DFT results

According to GGA-PBEsol, Cd2SnO4 (space group Pbam) has a lattice constant a of 5.589 angstrom, a lattice parameter b of 9.953 angstrom and a cell length c of 3.207 angstrom. In the lab, it shows a = 5.546, b = 9.888, c = 3.193 Å (diffraction, on the paper's own axes). At the DFT-LDA level, C_N in ordered Sc0.5Ga0.5N (space group R-3m) (1 in every 14 substituted) shows a lattice constant a of 3.100 angstrom, a cell length c of 14.61 angstrom, a ⟨d⟩ from the doped site to its 6 NNs of 2.168 angstrom and a volume change per atom of 0.868 %. According to r2SCAN meta-GGA, HgTe (space group F-43m) has a lattice constant a of 6.575 angstrom. In experiments on it, a = 6.429 Å (sphalerite, 298 K). According to GGA-PBE, HfW (space group Cmmm) has a lattice constant a of 3.320 angstrom, a lattice parameter b of 4.746 angstrom, a cell length c of 4.668 angstrom, a crystallographic density Dx of 16.36 g/cm^3, an average distance from each atom to its closest neighbor of 2.864 angstrom and a smallest interatomic separation of 2.864 angstrom. According to GGA-PBE, Al_Zn in CeAgZnAs2 (space group P3m1) (1 in every 6 substituted) has a lattice constant a of 4.334 angstrom, a cell length c of 6.916 angstrom, a ⟨d⟩ from the doped site to its 4 NNs of 2.588 angstrom and a volume change per atom of 0.454 %. According to GGA-PBEsol, Mg_Al in LiAlS2 (space group R3m) (1 in every 7 substituted) has a lattice constant a of 3.743 angstrom, a cell length c of 19.49 angstrom, a ⟨d⟩ from the doped site to its 4 NNs of 2.475 angstrom and a volume change per atom of 1.228 %. At the r2SCAN meta-GGA level, Sn_Si in 1H-CaAlSi (1 in every 8 substituted) shows a lattice constant a of 4.231 angstrom, a cell length c of 4.424 angstrom, a ⟨d⟩ from the doped site to its 3 NNs of 2.561 angstrom and a volume change per atom of 2.312 %. At the GGA-PBE level, F substituting for O (next to 2 Nb) in Ba2ZrNbO6 (space group P4/mmm) (1 in 24) shows a lattice constant a of 4.191 angstrom, a cell length c of 8.351 angstrom, a ⟨d⟩ from the doped site to its 2 NNs of 2.237 angstrom and a volume change per atom of 0.744 %. At the GGA-PBEsol level, CoNi2Si6 (space group Immm) shows a lattice constant a of 3.778 angstrom, a lattice parameter b of 5.349 angstrom, a cell length c of 11.32 angstrom, a crystallographic density Dx of 5.005 g/cm^3, an average distance from each atom to its closest neighbor of 2.302 angstrom and an average bond length from Ni to its 8 closest atoms of 2.321 angstrom. According to GGA-PBE, Sb substituting for Ge in PbGe (space group F-43m) (1 in 16) has a lattice constant a of 6.480 angstrom, a ⟨d⟩ from the doped site to its 4 NNs of 2.985 angstrom and a volume change per atom of 1.905 %. According to DFT-LDA, ordered Sc0.5Al0.5N (space group P3m1) has a lattice constant a of 3.305 angstrom and a cell length c of 5.034 angstrom. According to DFT-LDA, S_Br in ordered LiCl0.6Br0.4 (space group R-3m) (1 in every 8 substituted) has a lattice constant a of 3.589 angstrom, a cell length c of 44.69 angstrom, a ⟨d⟩ from the doped site to its 6 NNs of 2.540 angstrom and a volume change per atom of -1.213 %. At the r2SCAN meta-GGA level, ordered Ge0.125Sn0.875 (space group P-43m) shows a lattice constant a of 6.458 angstrom, a crystallographic density Dx of 5.570 g/cm^3, an average distance from each atom to its closest neighbor of 2.751 angstrom and an average bond length from Ge to its 4 closest atoms of 2.704 angstrom. According to GGA-PBE, Ag_Ni in PtNiAl4 (space group I422) (25% Ag substitution) has a lattice constant a of 6.066 angstrom, a cell length c of 5.128 angstrom, a ⟨d⟩ from the doped site to its 10 NNs of 2.726 angstrom and a volume change per atom of 2.926 %. According to GGA-PBE, Cd_Ga in ScIn2GaO6 (space group R3) (1 in every 4 substituted) has a lattice constant a of 5.420 angstrom, a cell length c of 14.52 angstrom, a ⟨d⟩ from the doped site to its 6 NNs of 2.273 angstrom and a volume change per atom of 2.360 %. At the GGA-PBE level, O substituting for N (next to 4 In and 2 Sc) in Sc3In2N5 (space group C2/m) (1 in 15) shows a lattice constant a of 10.79 angstrom, a lattice parameter b of 3.259 angstrom, a cell length c of 7.947 angstrom, a ⟨d⟩ from the doped site to its 6 NNs of 2.366 angstrom and a volume change per atom of 0.071 %. According to GGA-PBE, ordered Sn0.5Si0.5 (space group Pmma) has a lattice constant a of 4.218 angstrom, a lattice parameter b of 4.297 angstrom and a cell length c of 6.113 angstrom. According to GGA-PBEsol, Cu_Ni (next to 7 Fe and 5 Ni) in NiFe (space group Fmmm) (25% Cu substitution) has a lattice constant a of 4.969 angstrom, a lattice parameter b of 6.988 angstrom, a cell length c of 10.04 angstrom, a ⟨d⟩ from the doped site to its 12 NNs of 2.486 angstrom and a volume change per atom of 0.840 %. According to GGA-PBE, ordered CdS0.6Se0.4 (space group Cm) has a lattice constant a of 7.393 angstrom, a lattice parameter b of 4.269 angstrom and a cell length c of 17.63 angstrom. At the r2SCAN meta-GGA level, Hg_Ga (site 1 of 2) in GaAl2Sb3 (space group P3m1) (1 in every 6 substituted) shows a lattice constant a of 4.348 angstrom, a cell length c of 21.65 angstrom, a ⟨d⟩ from the doped site to its 4 NNs of 2.776 angstrom and a volume change per atom of 0.760 %. According to PBE+D3(BJ), Sc2SeTe2 (space group R3m) has a lattice constant a of 3.999 angstrom, a cell length c of 29.16 angstrom, a crystallographic density Dx of 5.230 g/cm^3, an average distance from each atom to its closest neighbor of 2.773 angstrom and an average interlayer spacing of 9.721 angstrom. According to GGA-PBE, a freestanding sheet of TaWSe4 has a lattice constant a of 3.406 angstrom, a lattice parameter b of 5.904 angstrom and a height difference Δz between the highest and lowest atoms of 3.382 angstrom. According to GGA-PBE, O_N (site 3 of 4) in Hf5Zr2N7 (space group C2/m) (7.14% O substitution) has a lattice constant a of 14.05 angstrom, a lattice parameter b of 3.220 angstrom, a cell length c of 7.891 angstrom, a ⟨d⟩ from the doped site to its 6 NNs of 2.349 angstrom and a volume change per atom of 0.141 %. At the DFT-LDA level, Ta2O5 (space group Cmmm) shows a lattice constant a of 3.821 angstrom, a lattice parameter b of 12.95 angstrom and a cell length c of 3.848 angstrom. According to rev-vdW-DF2, ordered Ti0.5Zr0.5Te2 (space group P2/m) has a lattice constant a of 6.577 angstrom, a lattice parameter b of 3.838 angstrom, a cell length c of 6.689 angstrom, a crystallographic density Dx of 6.387 g/cm^3, an average distance from each atom to its closest neighbor of 2.810 angstrom and an angle between the a and c axes of the conventional cell of 90.18 °. Experimentally, it has c = 6.55 Å (X-ray diffraction, on the paper's own axes). According to GGA-PBEsol, Zr substituting for Sc (site 1 of 2) in YSc4GaN6 (space group P2/m) (12.5% Zr) has a lattice constant a of 5.538 angstrom, a lattice parameter b of 3.185 angstrom, a cell length c of 7.869 angstrom, a ⟨d⟩ from the doped site to its 6 NNs of 2.222 angstrom and a volume change per atom of 0.558 %. According to GGA-PBEsol, Fe_Ga in beta-GaN (1 in every 16 substituted) has a lattice constant a of 4.498 angstrom, a ⟨d⟩ from the doped site to its 4 NNs of 1.955 angstrom and a volume change per atom of 0.091 %. According to GGA-PBE, C54 TiSi2 has a lattice constant a of 4.802 angstrom, a lattice parameter b of 8.262 angstrom and a cell length c of 8.567 angstrom. When it is measured, a = 4.8, b = 8.268, c = 8.552 Å (diffraction, on the paper's own axes). At the GGA-PBE level, Cd_Ag in LiAgF2 (space group P3m1) (1 in every 9 substituted) shows a lattice constant a of 3.164 angstrom, a cell length c of 6.268 angstrom, a ⟨d⟩ from the doped site to its 4 NNs of 2.235 angstrom and a volume change per atom of 1.274 %. According to PBE+D3(BJ), ordered SnS1.5Se0.5 (space group Cm) has a lattice constant a of 24.35 angstrom, a lattice parameter b of 3.711 angstrom, a cell length c of 6.417 angstrom, a crystallographic density Dx of 4.891 g/cm^3, an average distance from each atom to its closest neighbor of 2.607 angstrom and an angle between the a and c axes of the conventional cell of 105.0 °. At the GGA-PBEsol level, Fe4CoPtNi2 (space group P4/mmm) shows a lattice constant a of 3.597 angstrom and a cell length c of 7.078 angstrom. According to GGA-PBEsol, B2 CsBr has a lattice constant a of 4.246 angstrom. In experiments on it, a = 4.295 Å (CsCl type, powder, 301 K, X-ray diffraction).